DFT results

Calculations on SnHfS3Se [Pm, no. 6] with DFT (LDA) yield a calculated bandgap energy of 0.00 eV.

With sX-LDA, we obtain for C15H26O3S [P1, no. 1] (P = 1 GPa) (remark: doubtful: the cell may not be fully relaxed) a calculated bandgap energy of 5.43 eV.

With N12, we obtain for SrLaFe2O5 [P4/mmm] a calculated bandgap energy of 0.00 eV.

Calculations on MnY2Mg2S6 [C2/m, no. 12] (cell parameters taken from Mg2Sc2MnS6) with hybrid DFT (HSE06) yield a calculated bandgap energy of 1.97 eV.

With HSE12s, we obtain for VTe [Cmcm, no. 63] (under biaxial strain of +2% in the (001) plane) a calculated bandgap energy of 0.40 eV.

With hybrid DFT (HSE06), we obtain for InGa4P3Sb2 [Imm2] a calculated bandgap energy of 0.76 eV.

Calculations on SrPtP6 [C2/m] with DFT (r2SCAN) yield a calculated bandgap energy of 0.47 eV.

With DFT (r2SCAN), we obtain for Ag7Ni [C2/m] a calculated bandgap energy of 0.00 eV.

With revM06, we obtain for LaH2Br [R-3m, no. 166] a calculated bandgap energy of 4.98 eV.

With HSEsol, we obtain for PbK2Br6 [I4/m, no. 87] a calculated bandgap energy of 1.72 eV.

With hybrid DFT (HSE06), we obtain for Al2In3P2N2As [Pm, no. 6] (under uniaxial strain of +1% in the [001] direction) a calculated bandgap energy of 0.00 eV.

When unstrained TaNO (C2/m) is measured, the band gap is 2.03 eV (powder, optical). With DFT (r2SCAN), we obtain for TaNO [C2/m, no. 12] (under biaxial strain of -0.8% in the (100) plane) a calculated bandgap energy of 2.68 eV.